First-principles data

When Al2GaSb3 [P3m1, trigonal] is calculated with PBE+D3(BJ), the bulk modulus is 52 GPa.

We ran SevenNet-l3i5 (machine-learned potential) on ZrHfAl4C5 [R3m, rhombohedral] (-3% (11-20) biaxial strain, out-of-plane dimension fixed) and found that its energy relative to the unstrained cell is 30.28 meV/atom and its mean in-plane stress, positive in tension is -14.11 GPa.

We ran DFT (PBEsol) on Ga6P3As2Sb [Cm, monoclinic] (+2% (010) biaxial strain, out-of-plane dimension fixed) and found that its mean distance to the nearest neighbour is 2.426 Å, its shortest distance from P to its first shell of neighbours is 2.376 Å and its longest distance from P to its first shell of neighbours is 2.457 Å.

We ran DFT (PBE) on δ-MoN [P6_3mc, hexagonal] (uniaxial strain ∥ [0001]: -1.5%) and found that its density of states within about 0.4 eV of the Fermi level is 0.389 states/eV per atom.

We ran MACE-MPA-0 (machine-learned potential) on Hf3N4 [Fd-3m, cubic] and found that its formation energy is -1.70 eV/atom.

We ran DFT (PBE) on NiCrSe2 [P-3m1, trigonal] (uniaxially strained by +1.6% along [1-100], zero transverse strain) and found that its density of states within about 0.2 eV of the Fermi level is 0.609 states/eV per atom, its spin polarisation near the Fermi level is 53.90 % and its largest spin moment on one atom is 2.806 μB.

When 4H-SiC [P63mc] is calculated with SCAN, the volume is 10.4 Å³/atom. When SiC (R3m) is measured, the volume is 10.33 Å³/atom (diffraction).

We ran TPSS on PbTiO3 [Pm-3m] (on the lattice of PbCrO3) and found that its computed smallest direct gap is 1.515 eV.

When WC-type NbN (uniaxial strain ∥ [0001]: -0.5%) is calculated with DFT (PBE), the density of states within about 0.2 eV of the Fermi level is 0.118 states/eV per atom, the energy relative to the unstrained cell is 0.655 meV/atom and the uniaxial stress, positive in tension is -3.538 GPa.

We ran revPBE on ZrHf [P-6m2, hexagonal] (-1% (0001) biaxial strain) and found that its density of states within about 0.2 eV of the Fermi level is 0.912 states/eV per atom, its mean Fermi velocity is 3.094 10⁵ m/s, its energy relative to the unstrained cell is 2.843 meV/atom and its mean in-plane stress, positive in tension is -1.816 GPa.

When TaNbO4 [P21/c] (-1.5% biaxial strain in the (010) plane) is calculated with TPSS, the density of states within about 0.4 eV of the Fermi level is 0.393 states/eV per atom.

We ran DFT (PBE) on Mg4CBr4 [I4/mmm, tetragonal] and found that its electron effective mass is 0.13 m_e.

We ran TPSS on spinel In2CdO4 [Fd-3m, cubic] and found that its computed band gap is 1.13 eV.

We ran DFT (PBEsol) on HfSnTe4 [I-4] (+2.4% biaxial strain in the (001) plane) (remark: doubtful: the gap is so narrow that the bands may be inverted) and found that its electron effective mass is 0.65 m_e.

We ran DFT (PBEsol) on InSc2N3 [I4/mmm, tetragonal] and found that its volume is 11.7 Å³/atom.

We ran DFT (PBEsol) on TiSi3C4 [P3m1, trigonal] (P = 4.5 GPa) and found that its computed band gap is 0.80 eV.

When TaHfVC3 [P3m1, trigonal] (+1.5% (0001) biaxial strain, out-of-plane dimension fixed) is calculated with DFT (PBE), the density of states within about 0.4 eV of the Fermi level is 0.346 states/eV per atom, the energy relative to the unstrained cell is 9.858 meV/atom and the mean in-plane stress, positive in tension is 9.502 GPa.

When VZr2Hf2N5 [R-3m, rhombohedral] is calculated with vdW-DF2, the volume is 12.1 Å³/atom.

We ran MACE-MPA-0+D3(BJ) (machine-learned potential) on wurtzite GaSb (uniaxial strain ∥ [0001]: -1%) (remark: without LO-TO splitting) and found that its highest zone-center phonon is 217 cm-1. Experimentally, unstrained GaSb (zinc blende, F-43m) has a highest zone-centre phonon of 225.6 cm⁻¹ (Raman scattering).

We ran r2SCAN meta-GGA on Hf2LaNaO6 [Amm2, orthorhombic] and found that its hole mass (harmonic mean over directions) is 1.419 m_e.

When GaP (uniaxial strain ∥ [110]: +2%) is calculated with GFN1-xTB (tight binding), the energy relative to the unstrained cell is 2.781 meV/atom and the uniaxial stress, positive in tension is 1.954 GPa.

When Ti3WSi3Ge [Pm, monoclinic] (+2.4% (001) biaxial strain, out-of-plane dimension fixed) is calculated with r2SCAN meta-GGA, the density of states within about 0.2 eV of the Fermi level is 0.518 states/eV per atom, the energy relative to the unstrained cell is 15.88 meV/atom and the mean in-plane stress, positive in tension is 6.501 GPa.

When Mo2W2SSe7 [P3m1, trigonal] (-2.4% (0001) biaxial strain, out-of-plane dimension fixed) is calculated with PBE+D3(BJ), the energy relative to the unstrained cell is 18.11 meV/atom and the mean in-plane stress, positive in tension is -6.388 GPa.

We ran r2SCAN meta-GGA on BiCoZr [F-43m, cubic] (+3% (110) biaxial strain) and found that its volume is 20.4 Å³/atom.